First-principles data

ordered Si₀.₅Ge₀.₅ (space group P3m1) | GFN1-xTB (tight binding) (remark: without LO-TO splitting) | highest-frequency Γ mode without LO–TO splitting 437 cm-1 [measured: Si0.5Ge0.5 (diamond-type random alloy, Fd-3m): highest zone-centre phonon = 490 cm⁻¹ (film, 300 K, Raman scattering)]